A15 Cr3Si by DFT-LDA => V/N 10.9 Å³ per atom [expt.: volume 11.81 Å³/atom (diffraction)]
Ca6Ge2O [Fm-3m] by DFT (PBEsol) => V/N 23.8 Å³ per atom
MgTiNi4 [F-43m] by rMS-RPBEl => computed band gap 0.00 eV
InTiF5 [Imm2] by DFT (PBEsol) => softest optical mode frequency at q = 0 (negative if unstable) 20.58 cm^-1, mean high-frequency relative permittivity 3.053, mean long-wavelength refractive index 1.747
WSi5C6 [P3m1] by DFT (PBEsol) => average DOS within approximately ±0.4 eV of the Fermi level 0.181 states/eV per atom, Hill shear modulus 153.6 GPa, Young's modulus (Voigt–Reuss–Hill average) 376.2 GPa, elastic stiffness constant C11 468.3 GPa, elastic stiffness constant C12 125.3 GPa, elastic stiffness constant C13 85.11 GPa
Cs2SnBr2Cl2I2 [Fmmm] by DFT (PBEsol) => heat of formation -1.37 eV atom⁻¹
BaAs3 [C2/m], +1.6% (001) biaxial strain, out-of-plane dimension fixed by DFT (PBEsol) (remark: without LO-TO splitting) => highest phonon wavenumber at q = 0 (without LO–TO splitting) 237 cm^-1
Mg3Zr [P4/mmm] by r2SCAN+rVV10 => average DOS within approximately ±0.2 eV of the Fermi level 0.583 states/eV per atom, mean carrier speed at the Fermi energy 5.210 10⁵ m/s
ordered Cd0.2Hg0.4Zn0.4Se [I-4m2], (001) biaxial strain, ε = -1% by CAM-B3LYP => V/N 26.6 Å³ per atom
ordered PdSeI0.5Br1.5 [Pm], lattice parameters set to Pd2Te2IBr3 values by HISS+SOC => computed band gap 0.51 eV
PtSb2 [Fm-3m] by optB88-vdW => average DOS within approximately ±0.2 eV of the Fermi level 0.360 states/eV per atom, mean carrier speed at the Fermi energy 7.194 10⁵ m/s
LaCuZn2Al [Imm2] by PET-OMat-S (machine-learned potential) => B0 71 GPa
Hf2In2N [R-3m], at 4 GPa by HSE06 hybrid DFT => computed band gap 0.00 eV
LaNi2P2 [I4/mmm], on the lattice of ZrNi2P2 by DFT (PBEsol) (remark: without LO-TO splitting) => highest phonon wavenumber at q = 0 (without LO–TO splitting) 430 cm^-1
Nb3Se2Te4 [P3m1], at 2 GPa by r2SCAN+rVV10+SOC => V/N 24.9 Å³ per atom
W2Mn3CoGa2 [I4mm] by r2SCAN meta-GGA => computed band gap 0.00 eV